Calculated properties

formula & symmetry & system & theory & net spin moment [μB/atom] & measured \\
\hline
trigonal CuNiCo & P3m1, #156 & - & r2SCAN & 0.82 & - \\
hexagonal Co$_5$Y & P6/mmm, #191 & ε$_{biax}$ = -1.5% in the (10$\bar{1}$0) plane, all other strains zero & PBE & 1.15 & Co5Y (P6/mmm): net moment 1.4 μB/atom (at 4 K, by SQUID magnetometry, on a single crystal) \\
trigonal MoTi$_2$TaCN$_3$ & P3m1, #156 & using the TaMoW$_2$CN$_3$ cell parameters & PBE & 0.17 & - \\
orthorhombic Zn$_4$CoEu & Pmma, #51 & - & PBE+U & 1.18 & - \\
NiAs-type manganese selenide & - & -2% equibiaxial strain in (0001) & PBEsol & 0.00 & - \\
Co3Sn2S2 & R-3m & -1% biaxial strain in the (11-20) plane & PBEsol & 0.13 & unstrained Co3Sn2S2 (shandite, R-3m): saturation moment per atom 0.12 μB (single crystal, 5 K, VSM hysteresis loop with fit) \\
YCrO3 & Pnma & spins alternating (110) planes & PBE & 0.00 & - \\
tetragonal Co$_2$Fe$_2$N & P4/mmm, #123 & 7.5 GPa & vdW-DF-C09 & 1.50 & - \\
ilmenite-type NiMnO$_3$ & R$\bar{3}$, #148 & ε$_{biax}$ = +1.6% in the (0001) plane, all other strains zero & PBEsol & 0.20 & unstrained NiMnO3 (R-3): saturation moment per atom 0.152 μB (0 K) \\
hexagonal ordered MnSe$_{0.5}$Te$_{0.5}$ & P$\bar{6}$m2, #187 & +1% equibiaxial strain in (11$\bar{2}$0) & LDA & 0.00 & - \\
Mn2V2CP2 & P-62m & - & PBE & 0.53 & - \\
monoclinic V$_2$Cs$_2$OF$_{10}$ & P2/c, #13 & - & PBE+U & 0.00 & - \\